DFT results

With HSE06, we obtain for InGaN2 in P-4m2, No. 115 (under biaxial strain of -2% in the (100) plane) a theoretical Eg of 1.42 eV. Measurements on In0.5Ga0.5N (alloy, wurtzite, P63mc) find a band gap of 1.75 eV (film, 295 K, optical absorption).

Calculations on palmierite (K2PbS2O8) with RS-DDH yield a theoretical Eg of 7.58 eV.

Calculations on Cs4TeSe in P4/mmm, No. 123 with r2SCAN yield a lowest zone-center optical phonon frequency (negative if imaginary) of 36.86 cm^-1.

Calculations on Pt3Al in Pm-3m (-1.6% biaxial strain in the (110) plane) with HISS+SOC yield a cell volume per atom of 14.2 Å³/atom.